Simulation summary

When B-V2O5 (space group C2/c) is calculated with r2SCAN+rVV10, the volume is 10 Å3/atom. Experiment gives V2O5 (Pmmn) a volume of 12.65 Å³/atom (diffraction). We ran DFT-r2SCAN on KAuS (space group #51) and found that its E_f is -0.8 eV per atom. When KNbO2 (space group P-6m2) is calculated with DFT-HSE06, the computed minimum direct energy gap is 2.30 eV. We ran DFT-r2SCAN on PbV₂O₆ (space group #12) and found that its E_f is -2.3 eV per atom. Experimentally, PbV2O6 (Pnma) has a formation enthalpy of -1842 kJ/mol (room-temperature solution calorimetry).